Calculated properties

At the DFT-PBE level, a (001)-oriented AuHf2 surface in I4/mmm (t_film = 17.6 Å) shows a work function of 4.01 eV.
At the DFT-PBEsol level, B2 AlCo shows a Debye temperature from elastic wave velocities of 636.5 K. Measurements on it find a Debye temperature of 630 K (calorimetric, adiabatic low-temperature calorimetry).
At the DFT (r2SCAN) level, a Bi atom occupying a Se lattice site (site 2 of 2) in ordered CdS0.6Se0.4 in Cm (Bi doping level: 16.7%) shows a maximum atom-resolved spin moment of 0.223 Bohr magnetons.
According to WC, ordered Hf0.5Ti0.5NbGe4 in C222 has a cell volume per atom of 16.2 Å³/atom.
According to DFT-PBEsol, Ca5Sr in C2/m has a density of states N(E) averaged over approximately EF ± 0.2 eV of 1.171 states/eV per atom.
At the DFT-PBE level, the (110) surface of fluorite-type CoSi2 in Fm-3m (7.6 Å film) shows a density of states N(E) averaged over approximately EF ± 0.2 eV of 0.696 states/eV per atom.
At the DFT (r2SCAN) level, an ultrathin sheet of BiClTe in P6_3mc (2 monolayers) (remark: doubtful) shows an ionisation energy of 5.19 eV.
According to DFT (r2SCAN), Hf substituting for Sc in ScInN2 in R-3m (1 in 7) (remark: doubtful: it includes the strain energy of another functional's geometry) has a substitution energy E_sub of 1.13 eV.
At the DFT (r2SCAN) level, a neutral Ti vacancy in ZrGa2-type Al2Ti (36-site supercell) shows a density of states N(E) averaged over approximately EF ± 0.4 eV of 0.468 states/eV per atom.
According to DFT-PBEsol, a Cl atom occupying a Te lattice site in a sheet of CuTe (Cl doping level: 25%) has an out-of-plane distance between the outermost atoms of 3.599 angstrom, an average distance from the impurity site to the 4 nearest atoms of 2.392 angstrom and an areal strain based on area per atom of 10.39 %.
At the DFT-PBEsol level, the (110) surface of YAuPb in F-43m (7.1 Å film) shows a surface energy per unit area of 1.20 J/m^2.
At the DFT-PBEsol level, Al substituting for Ni in NiO in Fm-3m (12.5% Al) (remark: not the ground state; doubtful) shows a degree of spin polarisation around EF of -6.04 %, a net spin magnetization integrated over the cell of 2.463 Bohr magnetons and a maximum atom-resolved spin moment of 0.350 Bohr magnetons.
At the DFT (LDA) level, a (010)-oriented ordered Hf0.5Ti0.5Ge surface in Amm2 (t_film = 3.8 Å) (remark: doubtful: it includes the strain energy of another functional's geometry) shows a surface energy per unit area of 2.16 J/m^2.
According to HSE06@PBE, an In atom occupying an Al lattice site (site 2 of 4) in Al2GaP3 in P1 (1-in-8 replacement) has a theoretical width of the largest electronic gap close to EF of 2.393 eV and a theoretical gap between the highest occupied and lowest unoccupied levels of 2.393 eV.
According to DFT-PBE, a (11-20)-oriented ordered Si0.5Ge0.25Sn0.25 surface in P3m1 (film thickness: 8.2 Å, termination: H) has a slab thickness between the outermost non-H nuclei of 6.371 angstrom and a shortest distance between non-H atoms of 2.420 angstrom.
At the DFT-PBEsol level, an ultrathin sheet of HfPt2S6 in P-31m (layer count 1) shows an orientationally averaged effective hole mass (harmonic average) of 2.234 m₀.
According to PET-MAD-S 1.6 (machine-learned potential), neutral antisite Sb on the Ge sublattice in GeSb2Te4 in R3m (pure-element reservoirs, 28-atom supercell) (remark: doubtful: it includes the strain energy of another functional's geometry) has a defect formation energy of 0.02 eV.
At the DFT-PBEsol level, a (11-20)-oriented AsIn3P2 surface in P3m1 (t_film = 8.4 Å) shows an average nearest-neighbor distance of 2.540 angstrom, an extent of the slab's atomic coordinates along the surface normal of 7.079 angstrom and a smallest interatomic separation of 2.514 angstrom.
At the DFT-PBE level, Na3LiS4 in P-6m2 shows a theoretical direct band gap of 1.183 eV.
At the hybrid DFT (HSE06) level, GeN4Si2 in Pm shows a theoretical electronic band gap of 5.15 eV.
At the DFT (LDA) level, AsInNi6 in P4/mmm shows a density of states N(E) averaged over approximately EF ± 0.4 eV of 0.780 states/eV per atom.
According to DFT-PBEsol, Ba2MnO6Ti in P4/mmm (remark: not the ground state) has a volumetric mass density of 6.444 g/cm3, an average nearest-neighbor distance of 2.115 angstrom, a unit cell dimension a of 5.547 angstrom, a unit-cell edge length c of 3.965 angstrom and a mean bond length at the Ba site for 12-fold coordination of 2.784 angstrom.
At the DFT-PBE level, rutile GeO2 in P42/mnm shows a theoretical width of the largest electronic gap close to EF of 1.600 eV and a theoretical gap between the highest occupied and lowest unoccupied levels of 1.600 eV. When GeO2 (P42/mnm) is measured, the band gap is 4.68 eV (rutile, 10 K, optical absorption).
At the HSE06@PBE level, the (11-20) surface of CdZnSe2 in P3m1 (8.1 Å film) shows an EA of 3.64 eV.
According to rSCAN, zinc-blende AlP in F-43m has a cell volume per atom of 20.5 Å³/atom.
According to DFT-PBEsol, a (110)-oriented ordered NaMgSb0.5As0.5 surface in Pmma (t_film = 4.5 Å) has an average nearest-neighbor distance of 2.704 angstrom, an extent of the slab's atomic coordinates along the surface normal of 2.306 angstrom and a smallest interatomic separation of 2.562 angstrom.
At the DFT-PBE level, HfN4Si2 in Cc (remark: doubtful: it includes the strain energy of another functional's geometry) shows a heat of formation of -1.26 eV per atom.
According to rev-vdW-DF2, an ultrathin sheet of ordered WS0.5SeTe0.5 in Cm (2 monolayers) (remark: doubtful) has an ionisation energy of 4.31 eV.
According to PBEsol+SOC, a (0001)-oriented A7 Sb surface (t_film = 18.4 Å) has a theoretical electronic band gap of 0.00 eV. Measurements on bulk Sb (amorphous) find a band gap of 0.1 eV.
According to DFT (r2SCAN), a (001)-oriented BiNaO2 surface in P2_1/m (t_film = 12.9 Å) (remark: doubtful: the cells may differ in a second way, such as a distortion that only some of them made, so their differences needn't come from the stated change) has a surface energy per unit area of -0.54 J/m^2.
At the DFT-PBE level, a (10-10)-oriented CNb2 surface in P-3m1 (t_film = 5.4 Å) shows an average nearest-neighbor distance of 2.129 angstrom, an extent of the slab's atomic coordinates along the surface normal of 4.000 angstrom and a smallest interatomic separation of 2.099 angstrom.
At the RPBE level, a (110)-oriented FeMnPdSi surface in F-43m (t_film = 8.2 Å) shows a work function of 4.27 eV.